Simulation summary

Compound, Space group, System, Functional, Remark, Volume [Å³ per atom], measured
Co1 O6 Pb2 Te1, #225, +3% biaxial strain in the (001) plane, PET-OMat-S (machine-learned potential), not the ground state, 13.7, unstrained Co1 O6 Pb2 Te1 (Fm-3m): volume 12.82 Å³/atom (diffraction)